DFT results

r2SCAN meta-GGA gives a V_C (q = 0) center in SrC2-II (24-atom cell, Sr-rich) a formation enthalpy of 2.89 eV.
HSE06@PBE gives a nanosheet of InTe [No. 160] (2 layers) a calculated smallest direct gap of 1.550 eV. When InTe (P63/mmc) is measured, the band gap is 1.8 eV (film, 2 layers, scanning tunnelling spectroscopy).
DFT-LDA predicts that a V_Mo (q = 0) center (site 1 of 3) in WMo3S3Te5 [No. 8] (24-atom cell, from the pure elements) (remark: doubtful: it includes the strain energy of another functional's geometry) has a formation enthalpy of 3.96 eV.
r2SCAN+D3(BJ)-ATM gives a N_O center (site 1 of 4) in ordered Mg0.25Zn0.75O [No. 8] (under -2.4% of biaxial strain in the (11-20) plane, 1 in 16) (remark: doubtful: it includes the strain energy of another functional's geometry) a substitutional energy of 5.76 eV.
PBEsol+D3 gives the orthorhombic MgSiN2 (1 0 0) surface (5.3 Å film) an ionization potential (IP) of 4.77 eV.
PBE+D3(BJ) predicts that the LiZnP (1 1 0) surface [No. 216] (6.1 Å film) has an ionization potential (IP) of 4.28 eV.
DFT-LDA gives an As_Si center (site 3 of 4) in Ge2Si [No. 156] (1 in 12) a calculated HOMO-LUMO gap of 0.000 eV.
GGA-PBE gives the (11-20) surface of TaWN2 [P3m1] (6.1 Å film) a WF of 3.65 eV.
GGA-PBE gives the (0001) surface of GdH3O3 [P63/m] (3.6 Å film) a total magnetic moment per atom of 1.00 μB/atom.
PBE+rVV10L gives a nanosheet of SnPtSe4 [No. 12] (2 layers) a calculated band gap of 0.53 eV.
GGA-PBE gives In2GaAlSeS5 [No. 1] a mh* (harmonic average over directions) of 0.683 m0 and an E_mix (ref. In2GaAlSe6 and In2GaAlS6, both R3) of 6.636 meV per atom.
MACE-MPA-0 (machine-learned potential) predicts that a V_Al (q = 0) center (site 1 of 2) in TiNbRu4Al2 [No. 123] (32-atom cell, from the pure elements) has a formation enthalpy of 4.37 eV.
GGA-PBEsol predicts that the bcc Fe (1 1 1) surface (9.8 Å film) (remark: doubtful: it includes the strain energy of another functional's geometry) has a surface energy σ of 3.14 J/m^2. In experiments on Fe (bcc, Im-3m), the mean surface energy is 2.1 J/m².
HSE06@PBE predicts that a nanosheet of Al3In3Se4S2 has a calculated band gap of 2.85 eV.
rSCAN gives the ordered Sn0.25Si0.75 (0 1 0) surface [No. 42] (14.5 Å film, hydrogen-capped) (remark: doubtful: it includes the strain energy of another functional's geometry) a surface energy referenced to the bulk and molecular H2 of 0.271 J/m^2.
GGA-PBE predicts that the PtS2 (1 1 1) surface [No. 205] (10.1 Å film) has an ionization potential (IP) of 5.96 eV.